DFT results

We ran RPBE+D3 on barium boride (BaB6) [Pm-3m] and found that its lowest optical-branch frequency at the BZ center (negative for an imaginary mode) is 184.0 1/cm.
We ran Stillinger-Weber (force field) on Hg4SSe2Te [P3m1] and found that its c44 is 16.50 GPa, its ν_VRH is 0.348, its polycrystalline longitudinal sound velocity is 3.013 km/s, its S-wave velocity of the polycrystalline material is 1.456 km/s and its Debye temperature Θ_D from the average sound velocity is 159.3 K.
We ran PBEsol on TiZrSr2O6 [P4mm] (remark: doubtful: it includes the strain energy of another functional's geometry) and found that its enthalpy of formation is -3.27 eV per atom.
We ran PET-OMat-S (machine-learned potential) on RuAl [P-6m2] and found that its lowest optical-branch frequency at the BZ center (negative for an imaginary mode) is 221.6 1/cm.
We ran PBEsol on Mo2WTa2 [I4mm] (under biaxial strain of +0.75% in the (001) plane) and found that its strain perpendicular to the (001) plane is -0.546 %.
We ran PBEsol on ZrHfBa2O6 [P4/mmm] (pressure: 1.5 GPa) and found that its mean atomic volume is 14.3 Å3/atom.
When CdHgZn2Te4 [Cm] is calculated with PBE, the cell parameter a is 16.77 Å, the length of lattice vector b is 4.516 Å, the cell parameter along the c axis is 7.846 Å, the theoretical density is 6.017 g/cc, the mean nearest-neighbour (NN) spacing is 2.731 Å and the interaxial angle β in the conventional cell is 117.6 degrees.
We ran r2SCAN on VW2Ge2Si4 [C2/m] and found that its enthalpy of formation is -0.20 eV per atom.
When CuAuRb6O2 [P-6m2] (under biaxial strain of +2.4% in the (0001) plane) is calculated with PBEsol, the calculated lowest direct band-gap energy E_dir is 0.980 eV.
Experimentally, CdS (F-43m) has a highest zone-centre phonon of 246 cm⁻¹ (film, 4.1 nm, 100 K, in situ resonant Raman). When wurtzite cadmium monosulfide (under biaxial strain of -0.75% in the (0001) plane) is calculated with PBE (remark: without LO-TO splitting), the highest phonon wavenumber at q = 0 (without LO–TO splitting) is 283 1/cm.
We ran PBE on zircon (ZrSiO4) (under biaxial strain of +0.5% in the (100) plane) and found that its directionally averaged hole effective mass (harmonic mean) is 2.291 m_0.
When elemental gallium (Ga) [Im-3m] is calculated with SevenNet-0 (machine-learned potential), the energy per atom referenced to the Cmce structure is 29.25 meV per atom.
When CuSbCl4 [C2/m] is calculated with r2SCAN+D3(BJ)-ATM (remark: doubtful), the effective mass of electrons is 0.73 m_0.
In the lab, PVO4 (Cmcm) shows an ordered moment of 0.8 μB (for V, at 2 K, by neutron diffraction, on a powder). We ran r2SCAN on PVO4 [Cmmm] (+2.4% equibiaxial strain in (001), other strain components zero) and found that its largest single-site spin moment (m_max) is 1.325 μ_B.
When Ni5CoFeMn [Pmm2] (under biaxial strain of +3.6% in the (001) plane) is calculated with PET-OMat-S (machine-learned potential), the mean atomic volume is 11.4 Å3/atom.
When TiZrSiGe [Pmm2] is calculated with RPBE (remark: doubtful: it includes the strain energy of another functional's geometry), the enthalpy of formation is -0.49 eV per atom.